Computed values

Within MACE-MPA-0 (machine-learned potential), HfZr2TiO8 [C222, No. 21] (uniaxially strained by -3% along [100], zero transverse strain) is found to have a strain-induced change in total energy of 9.815 meV/atom and a uniaxial normal stress (compression negative) of -7.703 GPa. Within r2SCAN, wurtzite indium antimonide ((0001) plane strained biaxially by +1%) is found to have a strain-induced change in total energy of 2.061 meV/atom and a direction-averaged in-plane stress σip (positive for tension) of 0.915 GPa. Measurements on TaC (Fm-3m) find a = 4.459 Å (X-ray diffraction) and a density of 14.48 g/cm³ (theoretical (fully dense)). Within PBEsol, rock-salt tantalum carbide is found to have a lattice constant a of 4.445 Å, a volumetric mass density of 14.60 g/cm³ and a mean nearest-neighbour (NN) spacing of 2.222 Å. TaNbO5 [I4mm] was studied in PBEsol, where its calculated lowest direct bandgap equals 1.235 eV. Within PBEsol, Pt3Zn3Sn2 [Pmm2, No. 25] (uniaxial strain ε = -2.4% along [100]) is found to have an atomic volume of 17.0 Å3/atom. NbSbO5 [Cc, No. 9] ((001) plane strained biaxially by -0.8%) was studied in HSE06@PBE, where its calculated lowest direct bandgap equals 3.843 eV. Within HSE06, SbB2N3 [C2/m, No. 12] is found to have a calculated bandgap of 1.20 eV. Within SevenNet-0 (machine-learned potential), Li2CoMn3O8 [R3m, No. 160] (+1% (0001) biaxial strain, out-of-plane dimension fixed) is found to have a strain-induced change in total energy of 1.630 meV/atom and a direction-averaged in-plane stress σip (positive for tension) of 2.497 GPa.